PET-OMAD-S (machine-learned potential) predicts that trigonal HfGeCSi (space group P3m1, No. 156) (remark: without LO-TO splitting) has a highest phonon wavenumber at q = 0 (without LO–TO splitting) of 639 cm^-1.
rev-vdW-DF2 predicts that rhombohedral lithium gallium telluride (space group R3m, No. 160) (remark: without LO-TO splitting) has a highest phonon wavenumber at q = 0 (without LO–TO splitting) of 391 cm^-1. In experiments on LiGaTe2 (I-42d), the highest zone-centre phonon is 340 cm⁻¹ (Raman and infrared spectra).
PBEsol gives 2H-SiC (space group P63mc) (started as wurtzite) (remark: without LO-TO splitting) a highest phonon wavenumber at q = 0 (without LO–TO splitting) of 826 cm^-1. Measurements on SiC (3C (zinc blende), F-43m) find a highest zone-centre phonon of 797.5 cm⁻¹ (292 K, FTIR reflectance).
PET-OMat-S (machine-learned potential) predicts that SiO2 (space group P6222) (+0.5% biaxial strain in the (0001) plane) (remark: without LO-TO splitting) has a highest phonon wavenumber at q = 0 (without LO–TO splitting) of 1161 cm^-1. In the lab, unstrained SiO2 (P42/mnm) shows a highest zone-centre phonon of 966.2 cm⁻¹ (Raman).
EAM (force field) predicts that monoclinic Pd2AuAg (space group C2/m, No. 12) (remark: without LO-TO splitting) has a highest phonon wavenumber at q = 0 (without LO–TO splitting) of 188 cm^-1.
MACE-MPA-0 (machine-learned potential) gives Ga5N2P2As (space group Cm) (remark: without LO-TO splitting) a highest phonon wavenumber at q = 0 (without LO–TO splitting) of 420 cm^-1.
PBE gives trigonal CdZnSSe (space group P3m1, No. 156) (remark: without LO-TO splitting) a highest phonon wavenumber at q = 0 (without LO–TO splitting) of 280 cm^-1.
GFN1-xTB (tight binding) gives trigonal W3ReS6Se2 (space group P3m1, No. 156) (remark: doubtful: it relaxed to a cell whose proportions differ from the given one's by over 8%; without LO-TO splitting) a highest phonon wavenumber at q = 0 (without LO–TO splitting) of 439 cm^-1.